Y5Ag in P4/mmm by DFT (LDA) -> cell volume per atom 27 A^3/atom
BaAgCuZn in R3m, No. 160 by DFT-PBEsol -> bulk resistivity × MFP, basal plane 11.29 10⁻¹⁶ Ω m², ρλ product along [001] 22.37 10⁻¹⁶ Ω m², ν$_{VRH}$ 0.324, polycrystalline longitudinal sound velocity 3.308 km s⁻¹, S-wave velocity of the polycrystalline material 1.689 km s⁻¹, elastic Debye temperature θ$_{D}$ 196.7 K
Zr$_{2}$AuAg in Pmm2, No. 25, keeping the Zr$_{2}$AuZn lattice by DFT (r2SCAN) -> electron-phonon mass enhancement parameter λ 0.816, electron mean free path (EMFP) at 300 K 2.352 nm
Cd3Zn5S8 in P3m1 by hybrid DFT (HSE06) -> theoretical VBM–CBM gap 2.5 eV
VRuIrGa in F$\bar{4}$3m, No. 216, under 3 GPa pressure by r2SCAN+rVV10 -> electronic DOS in a window of about ±0.2 eV centered on the Fermi energy 0.667 states/eV per atom, Fermi velocity averaged over the Fermi surface 1.809 10⁵ m/s, spin polarisation near the Fermi level 97.15 %, highest spin moment of any atom 1.063 μ_B
Cd$_{5}$Hg$_{3}$S$_{8}$ in P3m1, No. 156, -3% biaxial strain parallel to (0001) by PET-MAD-S 1.6+D3(BJ) (machine-learned potential) -> lowest optical phonon frequency at Γ (imaginary shown as negative) 13.90 1/cm
MgCd4O5 in I4/m, -1% biaxial strain in the (100) plane by DFT (r2SCAN) -> lowest optical phonon frequency at Γ (imaginary shown as negative) 111.1 1/cm
RbAgBr$_{2}$ in R$\bar{3}$m, No. 166 by r2SCAN0+SOC -> theoretical minimum direct energy gap 4.635 eV
Cu3K2RbCl6 in C2/m by optB88-vdW -> cell volume per atom 36 A^3/atom
RuIn$_{2}$ in P4/mmm, No. 123 by MACE-MPA-0 (machine-learned potential) -> formation energy per atom -0.1 eV/atom
SrRuIrSe$_{6}$ in P312, No. 149 by hybrid DFT (HSE06) -> theoretical VBM–CBM gap 0.0 eV
aluminium nitride in F$\bar{4}$3m, No. 216, uniaxial strain ε = -1.5% along [111] by hybrid DFT (HSE06) -> theoretical minimum direct energy gap 5.565 eV; vs expt.: AlN (F-43m): smallest direct gap = 5.93 eV (film, spectroscopic ellipsometry)
LaY2Al9 in R-3m by hybrid DFT (HSE06) (remark: doubtful: it includes the strain energy of another functional's geometry) -> formation energy per atom -0.5 eV/atom
HfAu4 in I4/m by DFT (r2SCAN) (remark: without LO-TO splitting) -> maximum zone-center phonon frequency (no LO-TO splitting) 137 1/cm
La$_{2}$Cr$_{2}$O$_{3}$Se$_{2}$ in I4/mmm, No. 139 by PET-OMat-S (machine-learned potential) (remark: not the ground state) -> lowest optical phonon frequency at Γ (imaginary shown as negative) 55.11 1/cm
dipotassium diselenide in Immm, No. 71 by DD-PBE0 -> theoretical VBM–CBM gap 3.0 eV
scandium orthovanadate in P2/c, No. 13 by DFT-PBEsol -> S-wave velocity of the polycrystalline material 3.577 km s⁻¹, elastic Debye temperature θ$_{D}$ 554.5 K
MoZn$_{2}$Al in P4/mmm, No. 123 by DFT (r2SCAN) -> crystal density 7.410 g/cm³, mean nearest-neighbour (NN) spacing 2.661 Å, a 3.764 Å, c-axis lattice parameter 4.013 Å, avg. NN distance at the Mo site (12 neighbors) 2.721 Å
LaNiAs in P6$_{3}$/mmc, No. 194 by WC -> electronic DOS in a window of about ±0.2 eV centered on the Fermi energy 0.426 states/eV per atom
MgGeAs2O8 in C2/m by MACE-MPA-0+D3(BJ) (machine-learned potential) -> cell volume per atom 12 A^3/atom
Ba$_{2}$InO$_{3}$F in P4/nmm, No. 129 by GW (G0W0 from HSE06) -> theoretical minimum direct energy gap 5.098 eV
SeAt in P-1 by DFT (LDA) (remark: doubtful: it relaxed to a cell whose proportions differ from the given one's by over 8%) -> lowest optical phonon frequency at Γ (imaginary shown as negative) 37.84 1/cm
Au$_{2}$RuBr$_{6}$ in R$\bar{3}$, No. 148 by hybrid DFT (HSE06) (remark: doubtful: it includes the strain energy of another functional's geometry) -> formation energy per atom -0.2 eV/atom
AlSiCN in P3m1, No. 156, +1.5% biaxial strain parallel to (11$\bar{2}$0) by hybrid DFT (HSE06) -> theoretical VBM–CBM gap 4.3 eV
Ba4Zn2As3P in Cm by DFT-PBEsol (remark: without LO-TO splitting) -> maximum zone-center phonon frequency (no LO-TO splitting) 252 1/cm
Li$_{3}$SbSe$_{2}$Te$_{2}$ in Cmm2, No. 35 by MACE-MPA-0 (machine-learned potential) -> bulk modulus B$_{0}$ 7 GPa
Fe$_{2}$Co$_{3}$Pd in P4mm, No. 99 by BLYP (remark: doubtful: it includes the strain energy of another functional's geometry) -> formation energy per atom 0.1 eV/atom
Fe6ZnSi in P4/mmm by HISS (remark: doubtful: the run may have ended in a false, metastable or unconverged electronic or spin state) -> lowest optical phonon frequency at Γ (imaginary shown as negative) -352.5 1/cm
NaRbO2 in Imm2 by DFT (r2SCAN) -> theoretical minimum direct energy gap 2.429 eV
scheelite-type barium tungsten oxide by DFT-PBEsol -> C44 26.74 GPa, ν$_{VRH}$ 0.325, polycrystalline longitudinal sound velocity 3.863 km s⁻¹, S-wave velocity of the polycrystalline material 1.969 km s⁻¹, elastic Debye temperature θ$_{D}$ 258.2 K
Ni$_{3}$InSn$_{2}$ in P6/mmm, No. 191 by hybrid DFT (HSE06) (remark: doubtful: it includes the strain energy of another functional's geometry) -> formation energy per atom -0.3 eV/atom
KLaS2 in R-3m, -3% uniaxial strain along [1-100] by hybrid DFT (HSE06) -> theoretical minimum direct energy gap 3.685 eV, strain energy 5.813 meV/atom, axial stress under uniaxial loading (tensile positive) -2.094 GPa